{"compound": "Ag3SF", "space_group": "P1", "method": "r2SCAN+rVV10", "energy of formation [eV per atom]": -0.57}
{"compound": "FeNiSi4", "space_group": "P4/mmm", "method": "r2SCAN meta-GGA", "energy of formation [eV per atom]": -0.18}
{"compound": "YSe2", "space_group": "P4/nmm", "method": "r2SCAN meta-GGA", "energy of formation [eV per atom]": -1.79}
{"compound": "LiTa6Nb12C15S6", "space_group": "P31m", "method": "r2SCAN meta-GGA", "energy of formation [eV per atom]": -0.82}
{"compound": "ordered Sr0.5Ca0.5Al2Te4", "space_group": "P422", "method": "r2SCAN+rVV10", "energy of formation [eV per atom]": -0.94}
{"compound": "O3-NaCoO2", "space_group": "R-3m", "method": "HSE06 hybrid DFT", "energy of formation [eV per atom]": -1.51}
{"compound": "NaTaB3", "space_group": "R-3m", "method": "r2SCAN meta-GGA", "energy of formation [eV per atom]": -0.45}
{"compound": "Cu7GaAl6O14", "space_group": "P63/m", "method": "r2SCAN meta-GGA", "energy of formation [eV per atom]": -2.17}
{"compound": "ZrN", "space_group": "P63/mmc", "experiment": "ZrN (Fm-3m): formation enthalpy = -87 kcal/mol (298 K)", "method": "r2SCAN meta-GGA", "energy of formation [eV per atom]": -1.95}
{"compound": "NaCo3Se3", "space_group": "P63/m", "method": "r2SCAN meta-GGA", "energy of formation [eV per atom]": -0.43}
{"compound": "BaBiO3", "space_group": "P21/c", "method": "r2SCAN meta-GGA", "energy of formation [eV per atom]": -1.93}
{"compound": "Cs2TaF7", "space_group": "P1", "method": "r2SCAN meta-GGA", "energy of formation [eV per atom]": -3.44}
{"compound": "MnRhTe4", "space_group": "P21/c", "method": "r2SCAN meta-GGA", "energy of formation [eV per atom]": -0.38}
{"compound": "BaY2O4", "space_group": "Pmmn", "method": "r2SCAN+rVV10", "energy of formation [eV per atom]": -3.56}
{"compound": "V2O5", "space_group": "C2/m", "experiment": "V2O5 (Pmmn): formation enthalpy = -2.296 eV/atom (powder, 298 K, standard enthalpy quoted from the CRC Handbook)", "method": "r2SCAN+D4", "energy of formation [eV per atom]": -2.46}
{"compound": "MgSe", "space_group": "P63/mmc", "experiment": "MgSe (phase not stated): formation enthalpy = -65.2 kcal/mol (298 K)", "method": "r2SCAN meta-GGA", "energy of formation [eV per atom]": -1.46}
{"compound": "Sr2InTaO6", "space_group": "P21/c", "method": "r2SCAN meta-GGA", "energy of formation [eV per atom]": -2.98}
{"compound": "Ru7Nb3O20", "space_group": "Cmmm", "method": "r2SCAN meta-GGA", "energy of formation [eV per atom]": -1.73}
{"compound": "SnSbSe2I", "space_group": "P321", "method": "r2SCAN+rVV10", "energy of formation [eV per atom]": -0.35}
{"compound": "RbKLiAlAs2", "space_group": "Pbcm", "method": "HSE06+D3", "energy of formation [eV per atom]": -0.79}
{"compound": "CaSiF6", "space_group": "P-1", "experiment": "CaSiF6 (tetragonal): formation enthalpy = -2824 kJ/mol (298.15 K)", "method": "r2SCAN meta-GGA", "energy of formation [eV per atom]": -3.74}
{"compound": "Fe2CoB3", "space_group": "P-1", "method": "r2SCAN meta-GGA", "energy of formation [eV per atom]": -0.24}
{"compound": "TiB4O2N4", "space_group": "P-1", "method": "r2SCAN meta-GGA", "energy of formation [eV per atom]": -1.87}
{"compound": "Co7Ge2", "space_group": "P21/m", "method": "r2SCAN meta-GGA", "energy of formation [eV per atom]": 0.04}
{"compound": "MnRu3Ga4", "space_group": "Im-3m", "method": "r2SCAN meta-GGA", "energy of formation [eV per atom]": -0.34}
{"compound": "Pd3Pt3SiBi2", "space_group": "P-62m", "method": "DFT-LDA", "energy of formation [eV per atom]": -0.33}
{"compound": "LiAgHgGeSe4", "space_group": "I-4", "method": "r2SCAN+rVV10", "energy of formation [eV per atom]": -0.48}
{"compound": "La2Tl", "space_group": "Pnma", "method": "r2SCAN meta-GGA", "energy of formation [eV per atom]": -0.42}
{"compound": "K2Hf3Pd9As3P4", "space_group": "P-6", "method": "r2SCAN+rVV10", "energy of formation [eV per atom]": -0.75}
{"compound": "K2BaSiTe4", "space_group": "P-421c", "method": "r2SCAN meta-GGA", "energy of formation [eV per atom]": -1.11}
{"compound": "ScW4N6", "space_group": "P-31m", "method": "r2SCAN meta-GGA", "energy of formation [eV per atom]": -0.81}
{"compound": "Li2CoN", "space_group": "P21/c", "method": "r2SCAN meta-GGA", "energy of formation [eV per atom]": -0.37}